How well do first-principles methods describe Na4ThW4O16 (I41/a)?

### Volume
| source | value | notes |
|---|---|---|
| r2SCAN | 15.55 Å³/atom | calculated |
| experiment | 15.48 Å³/atom | 100 K, diffraction |